Calculated properties

DD-RSH-CAM+SOC run on Br2Cl4Cs2Hf (No. 12) finished: calculated band gap = 6.72 eV
DSH run on Hg2SiTe4 (I-42m) finished: calculated band gap = 1.53 eV
SCAN run on BaCdO2 (No. 166) finished: calculated band gap = 2.03 eV
DD-r2SCANH run on SrCaMgP2 (Cmc21) finished: calculated band gap = 2.19 eV
HSE12s run on CGa2Hf6 (No. 123) finished: calculated band gap = 0.00 eV
PBEsol+DMFT run on V3Mo3Sb2 (R32) finished: calculated band gap = 0.00 eV
MS-B86bl run on AuLi4 (No. 139), lattice fixed to that of AuMg4 finished: calculated band gap = 0.00 eV
hybrid DFT (HSE06) run on Au5Ba2S6Y (No. 12) finished: calculated band gap = 1.42 eV
hybrid DFT (HSE06) run on Mo4Nb3Ti2 (No. 164), lattice fixed to that of Nb3W2Mo4 finished: calculated band gap = 0.00 eV
SG4 run on rock-salt ZrC (Fm-3m), -2% uniaxial strain along [111] finished: calculated band gap = 0.00 eV
r2SCAN+rVV10 run on Cd2O8Zr3 (No. 12), -1.6% uniaxial strain parallel to [001] finished: calculated band gap = 3.78 eV
GW (G0W0@HSE06) run on Br4Rb2Zn (No. 139) finished: calculated band gap = 5.01 eV
hybrid DFT (HSE06) run on AlAsIn3Sb3 (No. 8), -1% uniaxial strain parallel to [100] finished: calculated band gap = 0.49 eV
HISS run on CrTa3 (No. 123) finished: calculated band gap = 0.00 eV
DFT (PBEsol) run on Sc6SnSiO2 (Fm-3m) finished: calculated band gap = 0.00 eV
DFT (PBEsol) run on Co2Ir3RhTa2 (No. 69) finished: calculated band gap = 0.00 eV
HISS run on Ni2Cu (P-3m1) finished: calculated band gap = 0.00 eV
evGW0@r2SCAN run on Cs2HfNa2Te4 (No. 21) finished: calculated band gap = 3.84 eV
DFT (LDA) run on LiZnN (F-43m), +1% uniaxial strain along [111], other dimensions held finished: calculated band gap = 0.71 eV [observed: unstrained LiZnN (F-43m): band gap 1.91 eV (at an unstated temperature)]
hybrid DFT (HSE06) run on GeSiSn2 (No. 115) finished: calculated band gap = 0.59 eV
HISS run on GeRu4Si (No. 123) finished: calculated band gap = 0.00 eV
GW (G0W0@r2SCAN) run on O8Si3Sn (No. 65), lattice fixed to that of GeSi3O8 finished: calculated band gap = 7.66 eV
hybrid DFT (HSE06) run on PtSi (No. 63) finished: calculated band gap = 0.00 eV [observed: PtSi (phase not stated): band gap 0 eV (metallic, no gap)]
PBEsol+D3(BJ) run on Al2AsP (No. 115) finished: calculated band gap = 1.06 eV
r2SCAN+SOC run on C2Hf3N2Ti (No. 123) finished: calculated band gap = 0.00 eV
HISS run on O4Sc2Sr (No. 40), (010) biaxial strain, ε = +0.5% finished: calculated band gap = 5.73 eV
TASK run on Fr2K2OBr2 (I4/mmm) finished: calculated band gap = 3.44 eV
HISS run on As2Ga5N3 (No. 160) finished: calculated band gap = 0.00 eV
HSEsol run on Lu4SnC2Sb (P-6m2) finished: calculated band gap = 0.00 eV
hybrid DFT (HSE06) run on Ga2InLaPt (No. 22) finished: calculated band gap = 0.00 eV
r2SCAN+rVV10 run on F6MoSb (No. 148) finished: calculated band gap = 2.22 eV
hybrid DFT (HSE06) run on Mg4S4TeZn (No. 44) finished: calculated band gap = 2.26 eV